formula, space group, system, theory, remark, result, expt.
Eu2Cu9In8, R-3m, -, r²SCAN, -, maximum local magnetic moment 6.83 Bohr magnetons; saturation magnetization 0.00 T; magnitude of the spin polarization at the Fermi level 0.00 %; energy advantage of parallel spin alignment over the best alternative arrangement -9 meV per magnetic atom, -
ThMn3NiP12, R-3, -, r²SCAN, the magnetic order is undecided, magnetization M 0.1 μ_B/atom, -
HfGa2Al, P4/mmm, -, r²SCAN, -, formation energy per atom -0.4 eV per atom, -
LuCoH3, Cmcm, -, HSE, -, calculated min. direct gap 1.00 eV, -
Hf3InC, Pm-3m, -, "r2SCAN, with independent particles", -, optical constant k of the film at 365 nm 3.61; film refractive index at 365 nm 2.80, -
Cs2Li2HfO4, Cmce, (111) facet, r²SCAN, -, surface energy γ 0.4 J/m2, -
InGa2Se4, Cc, -, r2SCAN+rVV10, -, mass density 5.05 g/cm3; decomposition energy ΔE_d (compound minus competing phases) 30 meV atom⁻¹; atomisation energy per atom 3.43 eV per atom, -
YBiO3, R-3, -, HSE, -, calculated min. direct gap 4.95 eV; mass density 6.08 g/cm3; decomposition energy ΔE_d (compound minus competing phases) 100 meV atom⁻¹, "YBiO3 (defective fluorite-type cubic, Fm-3m): smallest direct gap 3.6 eV (film, spectroscopic ellipsometry and optical transmission)"
LaYGa2O6, R3, -, r²SCAN, -, modulus of rigidity (G) 84 GPa; elastic modulus 217 GPa, -
CsInO2, Pbca, -, r²SCAN, -, mass density 5.50 g/cm3; decomposition energy ΔE_d (compound minus competing phases) 3 meV atom⁻¹; atomisation energy per atom 3.87 eV per atom, -
TiP, P63/mmc, spin-orbit: if heavy, "phonons alone in r2SCAN, at 300 K", -, "intrinsic (phonon-limited) resistivity ρ at room temperature 27.27 uOhm cm; r2SCAN electron mean free path at room temperature, including any spin-orbit correction 8.5 nm", -
Y3Zr9Pt9Au3Sb16, P1, -, r²SCAN, -, magnetization M 0.0 μ_B/atom, -